Calculations on L12 scandium trialuminide (Pm$\bar{3}$m) with HSE06 hybrid DFT yield a volume of 17.1 Å³/atom.

Calculations on Cu$_{3}$KS$_{2}$ (C2/m) with r2SCAN+rVV10 yield a volume of 17.4 Å³/atom. Experiment gives it a volume of 18.23 Å³/atom (diffraction).

Calculations on cubic Laves phase Fe$_{2}$Gd with DFT (PBEsol) yield a lattice constant a of 7.117 Å. As measured, it has a = 7.36 Å (degassed in ultrahigh vacuum at about 950 C).

With r2SCAN meta-GGA, we obtain for CrC$_{6}$O$_{6}$ (chromium hexacarbonyl) (Pnma) a cohesive energy of 5.84 eV per atom.

With r2SCAN meta-GGA, we obtain for Fe$_{2}$B$_{2}$O$_{5}$ (iron pyroborate) (P$\bar{1}$) a computed least direct gap of 0.78 eV. In experiments on Fe2B2O5 (P-1), the band gap is 3.6 eV (absorption edge from diffuse reflectance).

Calculations on joegoldsteinite (manganese thiochromite) with optB86b-vdW yield a longitudinal speed of sound of 5.76 km/s, a transverse speed of sound of 2.97 km/s and a Debye temperature of 378 K.

Calculations on CsH2PO4 (P21/m) with optB86b-vdW yield a longitudinal speed of sound of 3.50 km/s, a transverse speed of sound of 1.86 km/s and a Debye temperature of 245 K.

Calculations on ceria (CeO2) (Fm-3m) with r2SCAN+D4 yield an energy of formation of -3.77 eV/atom. When it is measured, the formation enthalpy is -1089 kJ/mol, or -3.763 eV/atom (298 K).

Calculations on PrScO$_{3}$ (praseodymium scandate) (Pnma) with PBE0 yield an energy of formation of -3.64 eV/atom.

With r2SCAN meta-GGA, we obtain for SrCrO$_{4}$ (strontium chromate) (P2$_{1}$/c) an energy of formation of -2.56 eV/atom. Experimentally, it has a formation enthalpy of -1435 kJ/mol (monoclinic).

With diffusion Monte Carlo, we obtain for phenakite (beryllium silicate) (r2SCAN-optimized structure) a cohesive energy of 6.29 eV per atom.

Calculations on cesium silver antimony chloride double perovskite (Fm$\bar{3}$m) with r2SCAN+D3 yield an energy of formation of -1.57 eV/atom.

Calculations on chalcopyrite copper aluminum disulfide with vdW-DF-cx yield an isotropic shear modulus of 34.3 GPa, an isotropic Young's modulus of 91.1 GPa, an isotropic Poisson's ratio of 0.327, an elastic constant C11 of 115 GPa, an elastic constant C12 of 71.7 GPa and an elastic constant C13 of 74.8 GPa.

Calculations on Mn2Al3Si3O11(OH)3 (P21/m) with HSE06 hybrid DFT yield a computed band gap of 5.19 eV.

Calculations on CrB-type scandium monosilicide with revPBE+D3 yield an energy of formation of -0.97 eV/atom.

With r2SCAN+D4, we obtain for RbOs2O6 (Fd-3m) (remark: in its own antiferromagnetic order) a net moment of 0.00 μB/atom.

Calculations on YSAG (yttrium scandium aluminum garnet) (r2SCAN-optimized structure) with r2SCAN with independent particles and HSE06's gap, where absorption reaches 1 per μm yield a computed optical gap of 6.37 eV. Experimentally, Y3Sc2Al3O12 (Ia-3d) has a band gap of 6.0 eV (garnet, 298 K).

With AM05, we obtain for LiFePO4 (Pnma) a computed band gap of 0.11 eV.

Calculations on Tl4Nb2S11 (P-1) with PBE0 yield a volume of 28.0 Å³/atom. When it is measured, the volume is 25.44 Å³/atom (diffraction).

Calculations on Tl6SeI4 (P4/mnc) (on the r2SCAN+rVV10 structure) with LC-ωPBE yield a computed band gap of 5.77 eV. In the lab, it shows a band gap of 1.86 eV (tetragonal, direct).

Calculations on C15 Al$_{2}$Gd with r2SCAN meta-GGA yield an energy of formation of -0.57 eV/atom.

With AM05, we obtain for Na2SiO3 (Cmc21) a lattice constant a of 10.598 Å, a lattice constant b of 6.134 Å and a lattice constant c of 4.849 Å. Experimentally, it has a = 10.43, b = 6.02, c = 4.81 Å (diffraction, on the paper's own axes).

Calculations on delta′-Al$_{3}$Li (Pm$\bar{3}$m) with optB86b-vdW yield a volume of 16.2 Å³/atom.

With revPBE, we obtain for Ba6SbB3S12 (P21/c) (remark: it relaxed far from the starting structure) a lattice constant a of 13.281 Å, a lattice constant b of 21.519 Å, a lattice constant c of 8.750 Å and a cell angle β of 102.65 degrees.